First-principles data

We ran HSE12 on the (1 1 0) surface plane of β-TaNO in P21/c (3.5 Å film) and found that its calculated smallest direct gap is 3.269 eV. Experimentally, bulk TaNO (P21/c) has a smallest direct gap of 2.67 eV (powder, optical).
When the (11-20) surface plane of Sn2SrTe3 in P-3m1 (4.5 Å film) is calculated with DFT-HSE06, the calculated smallest direct gap is 2.321 eV.
We ran TASK on the (1 0 0) surface plane of Hg2MgTe3 in Imm2 (9.2 Å film) and found that its calculated smallest direct gap is 1.915 eV.
When the (1 0 0) surface plane of InCaO2Cl in C2/m (16.2 Å film) is calculated with DFT (LDA), the calculated smallest direct gap is 1.662 eV.
We ran DFT-HSE06 on the (11-20) surface of SrTiO3 in R-3 (8.0 Å film) and found that its calculated smallest direct gap is 5.278 eV. As measured, bulk SrTiO3 (cubic perovskite, Pm-3m) has a smallest direct gap of 3.75 eV (Γ-Γ).
We ran DFT-HSE06 on the (11-20) surface plane of HfMgAs2 in R3m (3.8 Å film) and found that its calculated smallest direct gap is 1.147 eV.
When AuLaO in R-3m is calculated with r²SCAN+D3(BJ)-ATM, the calculated smallest direct gap is 1.596 eV.
When the (10-11) surface plane of Ru2SrO6 in P-31m (6.8 Å film) is calculated with DFT-HSE06, the calculated smallest direct gap is 0.610 eV. In the lab, bulk Ru2SrO6 (P-31m) shows a band gap of 0.4 eV (single crystal, 10 K, Ru L3 RIXS).
We ran DFT-HSE06 on the (1 0 0) surface plane of Sn2Mg2GeO8 in C2/m (10.0 Å film) and found that its calculated smallest direct gap is 4.472 eV.
We ran WC on a (11-20) film of SnAlBaH (about 11 Å thick (on the ordered crystal's own axes), with I for the outermost H) and found that its calculated smallest direct gap is 0.517 eV.
We ran DFT-HSE06 on the (1 0 0) surface plane of Al2Ga2InP5 in I-4m2 (5.9 Å film) and found that its calculated smallest direct gap is 1.239 eV.
When the (10-11) surface plane of Ac2S2Te in P-3m1 (11.1 Å film) is calculated with TASK (remark: doubtful), the calculated smallest direct gap is 2.278 eV.
When the (11-20) surface plane of Al2InPSb2 in P3m1 (8.5 Å film) is calculated with HISS, the calculated smallest direct gap is 1.921 eV.
When the (1 0 0) surface plane of Al5P2Sb3 in I-4m2 (6.2 Å film) is calculated with DFT-HSE06, the calculated smallest direct gap is 0.768 eV.
When Hg2Cd3Te5 in Imm2 is calculated with DFT-HSE06, the calculated smallest direct gap is 0.771 eV.
We ran HSEsol+SOC on the (0 1 0) surface plane of GaInTe3 in P21/c (8.1 Å film) and found that its calculated smallest direct gap is 1.551 eV.
We ran DFT-HSE06 on Al4GaPAs4 in Imm2 and found that its calculated smallest direct gap is 2.186 eV.
We ran HSEsol on the (100) surface of SrTiNiAs2 in I-4m2 (3.9 Å film) and found that its calculated smallest direct gap is 1.361 eV.
We ran HISS+SOC on the (0 0 1) surface plane of Sr2SbBr in I41/amd (10.0 Å film) and found that its calculated smallest direct gap is 1.845 eV.
We ran DFT-HSE06 on the (11-20) surface plane of AuBa2O2Br in R-3m (4.3 Å film) and found that its calculated smallest direct gap is 3.254 eV.
When the (0 1 0) surface plane of AgLaBaS3 in P21/m (4.2 Å film) is calculated with DFT-HSE06, the calculated smallest direct gap is 3.133 eV.
We ran DFT-HSE06 on the (100) surface of CuInTe2 in Pmn21 (6.6 Å film) and found that its calculated smallest direct gap is 1.176 eV. When bulk CuInTe2 (I-42d) is measured, the band gap is 0.95 eV.
When the (1 0 0) surface plane of CaKRbH4 in I4mm (8.8 Å film) is calculated with HSE12s, the calculated smallest direct gap is 4.083 eV.
We ran HISS+SOC on a sheet of SnCd2Br6 in C2/m (2 layers) and found that its calculated smallest direct gap is 3.823 eV.